Formula  Symmetry  measured  Functional  Remark  E_f [eV per atom]
Zr2TiN3  P-3m1  -  DFT (PBEsol)  -  -1.9
Ru2PdPtSi2  P-6m2  -  DFT-LDA  doubtful: it includes the strain energy of another functional's geometry  -0.3
gadolinium zinc carbide Gd3ZnC  No. 221  -  DFT (PBE)  -  -0.3
zincblende GaSb  -  formation enthalpy = -41.9 kJ/mol  rSCAN  -  -0.2
ordered Mg0.5Zn0.5SiO3  No. 26  -  SevenNet-l3i5+D3(BJ) (machine-learned potential)  -  -2.4
ordered In0.5Ga0.5P0.25As0.75  No. 160  -  PET-OMat-S (machine-learned potential)  -  -0.3
chromium silicide Cr2Si  No. 164  -  DFT (PBE)  doubtful  -0.1
Re-Ag compound Re4Ag  No. 139  -  DFT (PBEsol)  -  0.4